Compound & Symmetry & Case & Theory & ΔE$_f$ [eV per atom] & experimental value \\
\hline
Be3As2O6 & I-43m & - & r²SCAN & -2.11 & - \\
La2Pt6H & Fm-3m & no spin & r²SCAN & -0.77 & - \\
YPt & Pm$\bar{3}$m, #221 & - & r²SCAN & -1.27 & YPt (Pnma): formation enthalpy -208 kJ/mol (powder, direct synthesis calorimetry at 1473 K) \\
HfOsPt2 & P-3m1 & - & r²SCAN & -0.80 & - \\